Calculated properties

Crystal & Space group & Case & measured & Method & Remark & Result \\
\hline
triclinic In$_{3}$AlAs$_{2}$Sb$_{2}$ & P1, triclinic & neutral antimony-on-indium antisite defect (site 2 of 3), 32-atom cell & - & HSE06 & - & theoretical occupied-unoccupied gap 0.199 eV \\
monoclinic Tl$_{2}$Se$_{3}$(010) & C2/c, monoclinic & 9.4 Å film & - & WC & - & conduction band minimum below the vacuum level 3.95 eV \\
powellite (CaMoO$_{4}$) & - & rhodium atom occupying a calcium lattice site, 1 in 8 & - & r2SCAN+rVV10 & - & substitution energy E$_{sub}$ 8.38 eV \\
monoclinic Ba$_{2}$InSbSe$_{5}$ & P2$_{1}$, monoclinic & chlorine atom occupying a selenium lattice site (next to 1 In and 2 Sb), 1 in 20 & - & PBEsol & doubtful & substitution energy E$_{sub}$ -0.38 eV \\
hexagonal ScNiSn(10-10) & P-62m, hexagonal & 18.5 Å film & - & PBEsol & - & vacuum work function 3.78 eV \\
GaAl3PSb3 & R3m & (11-20) surface, 4.2 Å film & - & HSE06 & doubtful: it includes the strain energy of another functional's geometry & surface energy γ 0.46 J/m^2 \\
AuCu3-type YPd$_{3}$(111) & - & 11.7 Å film & bulk YPd3 (Pm-3m): band gap = 0 eV (a metal, no gap) & LDA & - & theoretical energy gap 0.00 eV \\
hexagonal VNiGa(11-20) & P6$_{3}$/mmc, hexagonal & 6.2 Å film & - & HSE06 & doubtful: it includes the strain energy of another functional's geometry & surface energy γ 1.96 J/m^2 \\
Co5CuGa4 & P4/mmm & - & - & r2SCAN & doubtful & volume per atom 11.6 A^3/atom \\
Ir & - & (0001) slab, about 13 Å thick, with Ru for the outermost Ir & - & WC & - & N(E) within ~0.2 eV of E$_{F}$ 1.122 states/eV per atom \\
monoclinic Pt$_{2}$Au$_{3}$Ag$_{2}$(100) & C2/m, monoclinic & 9.5 Å film & - & optB88-vdW & - & N(E) within ~0.2 eV of E$_{F}$ 0.520 states/eV per atom \\
tetragonal ScCo$_{4}$Sb$_{2}$(100) & P4$_{2}$/mnm, tetragonal & 7.3 Å film & - & BEEF-vdW & - & net magnetization 0.90 μB/atom \\
orthorhombic MoPt$_{2}$Si$_{3}$ & Pmc2$_{1}$, orthorhombic & neutral molybdenum interstitial, 24-atom cell & - & r2SCAN & - & maximum displacement of a host atom from its unrelaxed position 0.359 Å \\
tetragonal CaTaNbRu$_{3}$ & I4/mmm, tetragonal & - & - & AM05 & doubtful: it includes the strain energy of another functional's geometry & E$_{f}$ -0.20 eV per atom \\
PtHg & - & (110) slab, about 8 Å thick, with Ag for the outermost Hg & - & PBEsol & - & N(E) within ~0.2 eV of E$_{F}$ 0.481 states/eV per atom \\
ScCu5Ga7 & Cm & Si substituting for Ga (next to 4 Cu, 9 Ga and 1 Sc), 1 in 14 & - & r2SCAN+SOC & doubtful: it includes the strain energy of another functional's geometry & substitution energy E$_{sub}$ 0.56 eV \\
triclinic LiGeSe$_{2}$ & P-1, triclinic & tellurium atom occupying a selenium lattice site (site 3 of 6), 1 in 24 & undoped LiGeSe2 (P-1): band gap = 2.08 eV (UV-visible-NIR diffuse reflectance) & DSH & - & theoretical widest band gap in the vicinity of the Fermi level 2.284 eV; theoretical occupied-unoccupied gap 2.284 eV \\
Nb2Pd2SiGe & Pmn21 & - & - & r2SCAN & - & N(E) within ~0.4 eV of E$_{F}$ 0.542 states/eV per atom; energy of mixing ΔE$_{mix}$ (reference states: NbPdSi and NbPdGe, both in space group Pnma) 1.259 meV per atom \\
trigonal MgLaPd$_{2}$Ge$_{2}$(10-10) & P-3m1, trigonal & 11.2 Å film & - & HSE06 & doubtful: it includes the strain energy of another functional's geometry & surface energy γ 1.43 J/m^2 \\
RbCa2Cl5 & Immm & - & - & PBEsol & - & m$_{e}$* 0.90 mₑ \\
La$_{3}$CoAl$_{3}$Si$_{2}$ & - & (10-10) slab, about 12 Å thick (on the ordered crystal's own axes), with Y for the outermost La & - & PBEsol & - & N(E) within ~0.2 eV of E$_{F}$ 0.544 states/eV per atom \\
PdCu2 & I4/mmm & neutral Cu-on-Pd antisite, 27-atom cell & - & r2SCAN & - & average outward relaxation of the first-neighbor shell around the defect -0.020 Å; maximum displacement of a host atom from its unrelaxed position 0.066 Å \\
monoclinic Sc$_{3}$InAl$_{4}$N$_{8}$ & Cm, monoclinic & neutral aluminum vacancy (site 2 of 4), 32-atom cell & - & r2SCAN & doubtful: the moment doesn't fit the electron count, so bands are partly filled on this k-mesh & total magnetization of the cell 2.75 Bohr magnetons; largest local spin magnetic moment μ$_{spin}$ 0.465 Bohr magnetons \\
low-cristobalite BeF$_{2}$(001) & - & 6.6 Å film & - & HSE06 & - & ionization potential 11.02 eV \\